Computed values

| Compound | Space group | Case | Theory | Remark | Result | lab value |
|---|---|---|---|---|---|---|
| B5PAs3Sb | R3m | - | PET-OMat-S (machine-learned potential) | - | C44 101.5 GPa; isotropic Poisson ratio (VRH) 0.159; estimated Vickers hardness (empirical correlation) 16.57 GPa; polycrystalline P-wave velocity 7.373 km/s; v_t (polycrystal) 4.696 km/s; Debye temperature Θ_D from the average sound velocity 631.7 K | - |
| Cu₄SnPbTe₆ | Cm | - | vdW-DF2 | - | density of states within about 0.4 eV of the Fermi energy 0.574 states/eV per atom | - |
| YNiGa | P6₃/mmc | - | r²SCAN | - | C44 47.72 GPa; isotropic Poisson ratio (VRH) 0.343; polycrystalline P-wave velocity 4.614 km/s; v_t (polycrystal) 2.258 km/s; Debye temperature Θ_D from the average sound velocity 285.8 K | - |
| Mn₈SeTe₇ | P3m1 | - | PBEsol+DMFT | not the ground state | largest screened d-shell local moment in the paramagnetic phase 4.849 μ_B; largest instantaneous d-shell magnetic moment 4.864 μ_B | - |
| MnFe₇ | Fm-3m | constrained to the MnNi₇ lattice | GGA-PBEsol | doubtful | magnetic moment 0.24 μB/atom | - |
| Hf3NbN4 | I4/mmm | - | GGA-PBEsol | - | E_f -1.70 eV/atom | - |
| Sn₂HfTe₆ | C2/m | - | rVV10 | - | bulk modulus B 35 GPa | - |
| Sr₂Se₃ | I4₁md | under an applied pressure of 3 GPa | GGA-PBEsol | without LO-TO splitting | ω_max(Γ) 230 1/cm | - |
| Na₂AlGaS₄ | I-4 | - | r²SCAN | - | reciprocal of the direction-averaged inverse hole effective mass 0.755 m0 | - |
| Ca₄Au₂AsP | P2/m | - | HISS | - | electron effective mass m* 0.23 m0 | - |
| ZrRh₂Ag | P4/mmm | - | GGA-PBEsol | - | bulk modulus B 200 GPa | - |
| Ca₃AlN₃ | P4/mmm | - | HSEsol | - | softest optical mode frequency at q = 0 (negative if unstable) 113.8 1/cm | - |
| Sr₂Pd | I4/mmm | - | DFT-LDA | - | E_f -0.38 eV/atom | - |
| Cs₂CdHgSb₂ | P-6m2 | constrained to the Rb₂CdHgSb₂ lattice | SCAN | - | density of states within about 0.2 eV of the Fermi energy 0.037 states/eV per atom | - |
| ZnO | P3m1 | - | GGA-PBEsol | - | cell volume per atom 11.8 Å³ per atom | ZnO (P63mc): volume = 11.90 Å³/atom (298 K, diffraction) |
| In₃GaAl₂Sb₆ | Cm | - | r2SCAN+SOC | doubtful: it includes the strain energy of another functional's geometry | E_f -0.24 eV/atom | - |
| CrB-type NiB | - | uniaxially strained by -4.5% along [010], zero transverse strain | HSE | - | softest optical mode frequency at q = 0 (negative if unstable) 226.9 1/cm | - |
| SnPbGe₂Te₆ | P312 | under biaxial strain of +1% in the (0001) plane | r2SCAN+SOC | - | density of states within about 0.2 eV of the Fermi energy 0.297 states/eV per atom | - |
| ZrNiGe half-Heusler | - | - | SG4 | - | bulk modulus B 153 GPa | - |
| Al₃BAs₄ | Amm2 | - | r²SCAN | - | ρ_calc 3.951 g/cm^3; mean nearest-neighbour (NN) spacing 2.281 Å; unit cell dimension a 3.854 Å; lattice parameter b 7.747 Å; cell length c 11.02 Å; average distance from the As site to its first coordination shell 2.337 Å | - |
| SrSn₂Sb₂ | R-3m | - | OFR2 | - | theoretical band gap 0.00 eV | - |
| AgCuAl₄ | P3m1 | - | GGA-PBEsol | - | cell volume per atom 15.4 Å³ per atom | - |
| Fe₈Co₂InSn | I4/mmm | - | HSE | doubtful: it relaxed to a cell whose proportions differ from the given one's by over 8% | cell volume per atom 14.0 Å³ per atom | - |
| MoCo₄Rh₂Ga | P4/mmm | - | r²SCAN | - | cell volume per atom 12.1 Å³ per atom | - |